## Ba2 Ga1 Nb1 O6 (Fm-3m)
HSE06+BSE results
exciton binding energy (lowest direct state): 0.830 eV
refractive index at 589 nm including excitonic effects: 2.263

## Pb1 Se2 Zn1, 2D sheet
HSE06+BSE results
exciton binding energy (lowest direct state): 0.430 eV

## O8 Si2 Ti1 Zr1 (I-4m2), superlattice with a 1 + 1 repeat
HSE06+BSE results
exciton binding energy (lowest direct state): 0.624 eV
optical gap (lowest bright exciton): 3.851 eV
refractive index at 589 nm including excitonic effects: 2.213

## hexagonal yttrium oxide (P-3m1)
G0W0+BSE results
exciton binding energy (lowest direct state): 0.680 eV
optical gap (lowest bright exciton): 6.311 eV
refractive index at 589 nm including excitonic effects: 2.012
experiment: Y2O3 (phase not stated): refractive index 1.97 (at 589 nm, cation coordination 7, mean if anisotropic)

## Br2 Cl2 Zr1 (P2/c)
HSE06+BSE results
exciton binding energy (lowest direct state): 1.984 eV
optical gap (lowest bright exciton): 3.321 eV

## Ca1 Cl3 Li1 (R3c)
HSE06+BSE results
exciton binding energy (lowest direct state): 1.022 eV
optical gap (lowest bright exciton): 6.202 eV
refractive index at 589 nm including excitonic effects: 1.826

## Ge1 O4 Si1 (P21), superlattice with a 2 + 2 repeat
HSE06+BSE results
exciton binding energy (lowest direct state): 1.469 eV
refractive index at 589 nm including excitonic effects: 1.656

## delafossite copper scandium oxide (R-3m)
HSE06+BSE results
exciton binding energy (lowest direct state): 0.309 eV
optical gap (lowest bright exciton): 3.324 eV
photon energy at which the absorption coefficient reaches 10 μm⁻¹: 3.151 eV
optical reflectivity at a wavelength of 589 nm: 17.98 %
optical constant n at 589 nm: 2.473
experiment: exciton binding 0.38 eV (the top of a reported range from 0.3 eV)

## ZnCN2 (R-3m)
HSE06+BSE results
exciton binding energy (lowest direct state): 0.376 eV
optical reflectivity at a wavelength of 589 nm: 14.12 %
optical constant n at 589 nm: 2.204